Calculated properties

Crystal	Space group	System	Theory	Remark	Result	experiment
Ba₃CaRu₂O₈Cl	#12	pair in the close arrangement	r²SCAN	doubtful: the cells may be in different spin or electronic states, so their differences needn't come from the stated change	interaction energy of the pair (negative for attraction) -2.889 eV	-
VMoC	#156	(112̄0) surface, thickness t = 7.4 Å	r²SCAN+SOC	doubtful: it includes the strain energy of another functional's geometry	surface energy 3.50 J/m2	-
V₉Te₅Se₃	#1	-	HSE	doubtful: it includes the strain energy of another functional's geometry	energy of mixing from V9Se8 and V9Te8 in the P1 structure 15.77 meV/atom	-
Mg4LaIr2	P42/mnm	(100) surface, 8.4 Å film	vdW-DF-C09	-	work function 3.36 eV	-
ordered Ba₀.₅Sr₀.₁₂₅Ca₀.₃₇₅	#123	Na_Sr defect, 1 in every 4 substituted	r²SCAN	-	density of states within about 0.4 eV of the Fermi level 1.500 states/eV per atom	-
MgZr₃Co₂	#123	(110) surface, thickness t = 6.5 Å	HSE	-	spin polarisation near the Fermi level 10.17 %; largest spin moment on one atom 1.586 μB	-
YRh₂Sn	#194	(101̄0) surface, thickness t = 11.5 Å	GGA-PBEsol	-	work function 3.96 eV	-
KRbZrCl₄Br₂	#82	-	HSE	-	formation energy -2.01 eV/atom	-
BaFeCoP2	I-4m2	neutral Co-on-Fe antisite, 25-atom cell	HISS	-	density of states within about 0.4 eV of the Fermi level 0.301 states/eV per atom	-
Ba₅Sr₄	#139	(100) surface, thickness t = 14.3 Å	HSE	doubtful: it includes the strain energy of another functional's geometry	surface energy 0.31 J/m2	-
Co₃Si	#194	Be_Si defect, 1 in every 6 substituted	OFR2	-	spin polarisation near the Fermi level -58.54 %; largest spin moment on one atom 1.379 μB	-
BaRhPt₂Ga₄	#166	Va_Pt (q = 0) defect, 32-site supercell, all Δμ = 0 relative to the elemental phases	HSE	doubtful: it includes the strain energy of another functional's geometry	formation energy 2.13 eV	-
VMoF₆	#148	(101̄0) surface, thickness t = 7.4 Å	LDA+U	doubtful: it includes the strain energy of another functional's geometry	surface energy 1.20 J/m2	-
BaAg2SiSTe3	P1	Bi substituting for Te (site 3 of 3), 5.56% Bi	r²SCAN	-	lattice constant a 6.525 Å; lattice constant b 6.869 Å; lattice constant c 6.997 Å; mean distance from the doped site to its 3 nearest neighbours 2.808 Å; change in volume per atom 0.171 %	-
HCoO2	R-3m	(11-20) surface, 11.4 Å film	r²SCAN	-	magnetic moment 0.25 μB/atom	-
RuSi4P4	P1	Sb substituting for P (site 2 of 4), 1 in 16	HSE	doubtful: the cell isn't fully relaxed	theoretical widest gap near the Fermi level 2.129 eV; theoretical gap between filled and empty levels 2.129 eV	undoped RuSi4P4 (P1): optical gap 1.9 eV (at an unstated temperature, by diffuse reflectance)